Simulation summary

## cadmium diarsenide [P2_1/c, #14], (010)-oriented surface, thickness t = 8.0 Å
r²SCAN results
conduction band minimum below the vacuum level: 4.3 eV

## CaBiO2I [I4mm, #107], (100)-oriented surface, thickness t = 9.9 Å
HISS+SOC results
conduction band minimum below the vacuum level: 3.6 eV

## K2TiBr4I2 [C2/m, #12], (001)-oriented surface, thickness t = 18.7 Å
r²SCAN results
conduction band minimum below the vacuum level: 4.7 eV

## CsNaZnS2, (001) slab, roughly 8 angstroms thick, using the ordered phase's crystallographic axes
HSEsol results
conduction band minimum below the vacuum level: 2.0 eV

## BeSiSb2 [I-42d, #122], (110)-oriented surface, thickness t = 10.2 Å
HSE results
conduction band minimum below the vacuum level: 4.5 eV

## Zr2S3Se [C2/m, #12], two-dimensional crystal, 1-layer
LDA results
conduction band minimum below the vacuum level: 5.5 eV

## CdHg2SeTe2 [Cmc21], (010) surface, 11.7 Å film
HSE results
conduction band minimum below the vacuum level: 4.3 eV

## BaCaAu2As2 [P-3m1, #164], (11-20)-oriented surface, thickness t = 4.5 Å
HSE results
conduction band minimum below the vacuum level: 2.7 eV

## K3Na3Bi2 [P3m1, #156], (11-20)-oriented surface, thickness t = 5.6 Å
HSE results
conduction band minimum below the vacuum level: 2.1 eV

## SnSSe [P6_3mc, #186], two-dimensional crystal, 1-layer
rev-vdW-DF2 results
remark: doubtful
conduction band minimum below the vacuum level: 5.6 eV

## CaZnAsCl, sheet
N12 results
conduction band minimum below the vacuum level: 3.8 eV

## BaSnS3 [Pnma, #62], (001)-oriented surface, thickness t = 7.3 Å
MS0 results
conduction band minimum below the vacuum level: 3.2 eV

## Cs3H2F [I4/mmm, #139], (100)-oriented surface, thickness t = 8.7 Å
HSE results
conduction band minimum below the vacuum level: 0.7 eV

## SrMgSn [Pnma, #62], (001)-oriented surface, thickness t = 13.1 Å
r²SCAN results
conduction band minimum below the vacuum level: 2.1 eV

## cadmium(II) telluride [Pnma, #62], (110)-oriented surface, thickness t = 7.9 Å
r²SCAN results
conduction band minimum below the vacuum level: 3.7 eV
observed: CdTe (F-43m): electron affinity 4.28 eV

## zinc diarsenide [P4_32_12, #96], (100)-oriented surface, thickness t = 8.0 Å
MS0 results
conduction band minimum below the vacuum level: 4.3 eV

## Ag2ZrCl6 [R-3, #148], (0001)-oriented surface, thickness t = 5.8 Å
GGA-PBEsol results
conduction band minimum below the vacuum level: 4.6 eV

## KZnSb [P-6m2, #187], (11-20)-oriented surface, thickness t = 4.5 Å
HSE results
conduction band minimum below the vacuum level: 2.1 eV

## MgPbS2 [R-3m, #166], (11-20)-oriented surface, thickness t = 9.7 Å
r²SCAN results
conduction band minimum below the vacuum level: 3.4 eV

## InSb3S2Te4 [P1, #1], two-dimensional crystal, 1-layer
HISS results
conduction band minimum below the vacuum level: 4.8 eV

## KBiSSe [R3m, #160], (11-20)-oriented surface, thickness t = 10.4 Å
WC results
conduction band minimum below the vacuum level: 3.1 eV

## Ca2CoTeO6 [P2_1/c, #14], (010)-oriented surface, thickness t = 5.6 Å
GGA-PBEsol results
remark: doubtful
conduction band minimum below the vacuum level: 5.0 eV

## beta-silyl rubidium, (110)-oriented surface, thickness t = 14.0 Å
TASK results
conduction band minimum below the vacuum level: 0.7 eV

## GaTaO4 [C2/m], (100) surface, 12.0 Å film
GGA-PBEsol results
conduction band minimum below the vacuum level: 3.0 eV

## Fr2RbSb [P6_3/mmc, #194], (0001)-oriented surface, thickness t = 12.0 Å
HSE results
conduction band minimum below the vacuum level: 1.6 eV

## RbSb [P2_12_12_1, #19], (001)-oriented surface, thickness t = 19.1 Å
optB86b-vdW results
conduction band minimum below the vacuum level: 1.7 eV

## LiSr2RuO6 [I4/m], (100) surface, 10.9 Å film
HSE results
remark: doubtful
conduction band minimum below the vacuum level: 5.5 eV

## M-yttrium orthotantalate [C2/c, #15], (110)-oriented surface, thickness t = 4.7 Å
HSEsol results
conduction band minimum below the vacuum level: 1.6 eV

## AgBi2S3F [P21/m], (010) surface, 9.8 Å film
r2SCAN+D4 results
conduction band minimum below the vacuum level: 3.6 eV

## ScCuSSe [C2/m], (100) surface, 12.4 Å film
GGA-PBEsol results
conduction band minimum below the vacuum level: 4.2 eV

## Pb3SSeTe [C2/m], (100) surface, 13.0 Å film
r2SCAN+rVV10 results
conduction band minimum below the vacuum level: 3.7 eV

## Ba2AlSiP [P2_1/m, #11], (010)-oriented surface, thickness t = 17.3 Å
r2SCAN+D3(BJ) results
conduction band minimum below the vacuum level: 2.6 eV